At the hybrid DFT (HSE06) level, Ag2S [P212121] shows a calculated minimum direct band gap of 0.08 eV. Experiment gives Ag2S (P21/c) a band gap of 1.14 eV. According to hybrid DFT (HSE06), KCrSnS4 [Pm] has a calculated minimum direct band gap of 2.37 eV. At the hybrid DFT (HSE06) level, β-thallium(I) tellurite shows a calculated minimum direct band gap of 2.68 eV and a calculated energy gap including spin-orbit interaction of 2.54 eV. At the hybrid DFT (HSE06) level, Rb2Hg3Sn2F12 [C2/m] shows a calculated minimum direct band gap of 3.49 eV. At the r2SCANh level, FrRbO [F-43m] shows a calculated minimum direct band gap of 2.86 eV and a density of 6.08 g cm⁻³. At the hybrid DFT (HSE06) level, CaYbZnBiAs [Cmc21] shows a calculated minimum direct band gap of 0.60 eV, a density of 6.90 g cm⁻³ and a ΔE vs. competing phases of 1 meV atom⁻¹. At the hybrid DFT (HSE06) level, TlAgSb2Te4 [C2/m] shows a calculated minimum direct band gap of 0.77 eV. According to hybrid DFT (HSE06), Bi2ZnO4 [I222] has a calculated minimum direct band gap of 3.36 eV. At the HSE06+D3 level, Sn2TeBr2 [R-3m] shows a calculated minimum direct band gap of 1.51 eV and a density of 5.44 g cm⁻³. At the hybrid DFT (HSE06) level, Li2Al3O4N [R-3m] shows a calculated minimum direct band gap of 6.23 eV. According to hybrid DFT (HSE06), BaHfN2 [P4/nmm] has a calculated minimum direct band gap of 2.36 eV, a density of 7.99 g cm⁻³ and a ΔE vs. competing phases of -114 meV atom⁻¹. In the lab, BaHfN2 (P4/nmm) shows a smallest direct gap of 2.18 eV (298 K, diffuse reflectance). According to hybrid DFT (HSE06), Cs3Be2I7 [P63] has a calculated minimum direct band gap of 4.06 eV and a calculated energy gap including spin-orbit interaction of 3.78 eV. According to hybrid DFT (HSE06), YAuO2 [R-3m] has a calculated minimum direct band gap of 3.61 eV. At the hybrid DFT (HSE06) level, Cu3AsS4 [Pmn21] shows a calculated minimum direct band gap of 0.96 eV. When Cu3AsS4 (Pmn21) is measured, the smallest direct gap is 1.44 eV (optical and photocurrent spectra). According to r2SCAN+rVV10, dirubidium pentasulfide (Rb2S5) [C2] has a calculated minimum direct band gap of 1.55 eV. According to hybrid DFT (HSE06), LiTcO2F4 [P-421m] has a calculated minimum direct band gap of 4.23 eV.